| crystal | space group | system | functional | remark | result | lab value |
|---|---|---|---|---|---|---|
| MgKCsSe2 | P-4m2 | - | MACE-MPA-0 (machine-learned potential) | - | C11 12.79 GPa; C12 39.10 GPa; C13 14.70 GPa; C33 39.42 GPa; C44 6.41 GPa | - |
| AlIrCoTi | P4mm | lattice fixed to that of TiCoNiAl | DFT (LDA) | - | density of states within about 0.2 eV of the Fermi energy 0.627 states/eV per atom; mean carrier speed at the Fermi energy 2.599 10⁵ m/s | - |
| PdWGe | P4/nmm | - | DFT-r2SCAN | - | density of states within about 0.2 eV of the Fermi energy 0.587 states/eV per atom | - |
| Pb2SbNbO6 | Amm2 | biaxially strained by +1.6% in the (001) plane | DFT-PBEsol | - | total energy per atom referenced to zero strain 4.905 meV/atom; mean in-plane stress σ_∥ (positive = tensile) 3.356 GPa | - |
| Cd3HgZnSe5 | Cm | - | MACE-MPA-0 (machine-learned potential) | - | bulk modulus K 42 GPa | - |
| Ag4In2Cl5Br | P3m1 | biaxially strained by +1% in the (10-10) plane | DFT-PBE | - | electron band mass 0.41 m_0 | - |
| Zr2Hf2S3Se5 | P3m1 | - | DFT (LDA) | - | average volume per atom 22.8 Å³/atom | - |
| K2Mn2F7 | Imma | - | DFT-r2SCAN | - | maximum atom-resolved spin moment 4.510 μ_B | - |
| GaN | P63/mmc | - | rev-vdW-DF2 | - | computed band gap E_g 1.06 eV | GaN (wurtzite, P63mc): band gap = 3.4 eV (optical) |
| HgK2As | P63/mmc | - | DFT-PBEsol | - | density of states within about 0.2 eV of the Fermi energy 0.684 states/eV per atom | - |
| Ga2GeSiO7 | Cm | - | DFT-PBEsol | - | volumetric mass density 4.902 g/cm3; avg. NN distance r_NN 1.732 angstrom; a-axis length 6.161 angstrom; unit cell dimension b 8.238 angstrom; cell length c 4.842 angstrom; β angle of the conventional unit cell 103.9 degrees | - |
| FeB-type TiSi | Pnma | +1.5% uniaxial strain along [010] | MACE-MPA-0 (machine-learned potential) | - | total energy per atom referenced to zero strain 1.879 meV/atom; σ (uniaxial, tension positive) 2.737 GPa | - |
| GeSiCSn | P3m1 | pressure: 4 GPa | DFT-PBE | - | average volume per atom 18.3 Å³/atom | - |
| ZrSSe | - | 2D sheet | DFT (LDA) | doubtful | valence band maximum below the vacuum level 6.47 eV | - |
| ZnSe | P6222 | - | r²SCAN+D4 | - | computed smallest direct gap 1.351 eV | ZnSe (F-43m): band gap = 2.58 eV (298 K, direct) |
| Al2GaInSb4 | P-4m2 | ε_[110] = +2%, uniaxial | DFT-PBE | - | mean strain normal to the load axis -0.618 % | - |
| HFeSe2 | Pnnm | biaxially strained by +4.5% in the (100) plane | DFT-PBEsol | - | net magnetic moment μ 0.23 μB/atom | - |
| SnSrS3 | P63/mmc | - | DFT-PBEsol | - | computed band gap E_g 0.00 eV | - |
| BaCaSn2O6 | P4/mmm | - | MACE-MPA-0 (machine-learned potential) | - | C44 69.52 GPa | - |
| Al2ZnS4 | Fd-3m | - | DFT-PBEsol | - | Voigt–Reuss–Hill shear modulus 47.40 GPa; Hill-averaged Young's modulus 121.6 GPa; C11 130.9 GPa; C12 74.30 GPa; C44 66.92 GPa | - |
| Si5C7 | Cm | - | r²SCAN+D3(BJ) | doubtful: it includes the strain energy of another functional's geometry | ΔE_f 0.40 eV per atom | - |
| Fe3CoPt4Ni4 | Pmm2 | - | DFT-PBE | - | a-axis length 3.726 angstrom; unit cell dimension b 3.762 angstrom; cell length c 11.07 angstrom; volumetric mass density 13.29 g/cm3; avg. NN distance r_NN 2.572 angstrom | - |
| In2Ga2PSbAs2 | C2 | +1% uniaxial strain along [010] | DFT-PBE | - | a-axis length 13.28 angstrom; unit cell dimension b 6.101 angstrom; cell length c 6.022 angstrom; volumetric mass density 5.105 g/cm3; avg. NN distance r_NN 2.514 angstrom; shortest center-to-vertex distance in the P coordination polyhedron 2.410 angstrom | - |
| MoNbSe2S2 | P3m1 | - | PBE+D3(BJ) | - | average volume per atom 19.1 Å³/atom | - |
| wurtzite AlSb | P63mc | - | PBE+D3(BJ) | - | C33 112.9 GPa; C44 22.56 GPa | - |
| ZrCl4 | P2/c | at 3 GPa | PBE+D3(BJ) | - | average volume per atom 23.6 Å³/atom | ZrCl4 (P2/c) at ambient pressure: volume = 27.82 Å³/atom (diffraction) |
| Zr3VC4 | Pm-3m | - | DFT-PBEsol | - | density of states within about 0.2 eV of the Fermi energy 0.342 states/eV per atom; Voigt–Reuss–Hill shear modulus 174.4 GPa; Hill-averaged Young's modulus 422.8 GPa; C11 517.1 GPa; C12 108.8 GPa; C44 157.0 GPa | - |
| NiCo2PtB4 | Pm | biaxially strained by -0.5% in the (100) plane | DFT-r2SCAN | - | computed band gap E_g 0.00 eV | - |
| Ag2NiPd | Pmmm | - | EAM (force field) | - | average volume per atom 15.1 Å³/atom | - |
| PtZrSe4 | P2/m | - | rVV10 | - | average volume per atom 24.1 Å³/atom | - |
| In2YKAs2 | Pmm2 | pressure: 3 GPa | DFT-PBE | - | density of states within about 0.2 eV of the Fermi energy 0.379 states/eV per atom | - |
| GeSi2 | P-3m1 | biaxially strained by +1.2% in the (0001) plane | GFN1-xTB (tight binding) | - | average volume per atom 23.1 Å³/atom | - |